Computed values

1. InCrFBrCl in Pmmm, 3 + 3 superlattice: PBEsol magnetization M 0.80 μB per atom
2. Mg2SiAl2 in P2/m: PBEsol E_f 0.05 eV atom⁻¹
3. VPdPt4 in C2/m: PBEsol near-Fermi-level density of states (DOS, window half-width ≈ 0.4 eV) 1.080 states/eV per atom
4. PdPtScZn in I-4m2: MACE-MPA-0 (machine-learned potential) E_f -0.90 eV atom⁻¹
5. Ag3Au3Sn2 in Pmn21, 2 + 2 superlattice: r2SCAN V/N 19.1 Å³ per atom
6. InKSb in C2/m: SG4 (remark: doubtful: it includes the strain energy of another functional's geometry) E_f -0.29 eV atom⁻¹
7. Ag3Cu3In2 in R-3m, 1/1 superlattice: HSE06 (remark: doubtful: it includes the strain energy of another functional's geometry) E_f 0.01 eV atom⁻¹
8. SeTeZr in P-3m1: BEEF-vdW E_f -1.10 eV atom⁻¹
9. YHf2N3 in P-3m1: AM05 near-Fermi-level density of states (DOS, window half-width ≈ 0.4 eV) 0.248 states/eV per atom
10. ZrNb2N in P4/nmm: r2SCAN calculated energy band gap 0.00 eV
11. MoNbS8TaZr in Cm, 1/1 superlattice: r2SCAN+D3(BJ) E_f -1.25 eV atom⁻¹
12. YSiGe in P6/mmm, 4 + 4 superlattice: PBEsol calculated energy band gap 0.00 eV
13. PdAl2 in Fm-3m: LDA near-Fermi-level density of states (DOS, window half-width ≈ 0.4 eV) 0.388 states/eV per atom
14. CoCrGa in I4mm: PBEsol calculated energy band gap 0.00 eV
15. AsBGe2 in I-42d: MS2 (remark: doubtful: it includes the strain energy of another functional's geometry) E_f 0.05 eV atom⁻¹
16. SSeZn2 in P-4m2, 3/3 superlattice: PBEsol electron effective mass 0.13 m_e
17. GeIr2SiTi2 in P-6m2: HSE06 (remark: doubtful: it includes the strain energy of another functional's geometry) E_f -0.91 eV atom⁻¹
18. BLiSe2 in I-42d: r2SCAN+D4 E_f -0.68 eV atom⁻¹
19. HfNi4Si4Zr in Cmme, 2/2 superlattice: PBEsol+DMFT largest screened d-shell local moment in the paramagnetic phase 0.052 μ_B, max. instantaneous d moment 0.962 μ_B, quasiparticle mass enhancement factor m*/m_b 1.133
20. FeRuTa6 in C2/m, 2/2 superlattice: PET-OMat-S (machine-learned potential) V/N 16.7 Å³ per atom
21. rhombohedral AlBiO3 in R3c: B3PW91 calculated energy band gap 4.62 eV
22. Al2Cl2SSe in Pm: RPA@r2SCAN E_f -1.50 eV atom⁻¹
23. FeK2O6Ru in R-3m, 2/2 superlattice: PBEsol near-Fermi-level density of states (DOS, window half-width ≈ 0.4 eV) 0.445 states/eV per atom, near-E_F spin polarization -2.89 %, maximum spin magnetic moment on a single atom 2.894 μ_B
24. Ga2Se2Te in I41md: HSE06 V/N 29.4 Å³ per atom; vs experiment: volume 28.26 Å³/atom (diffraction)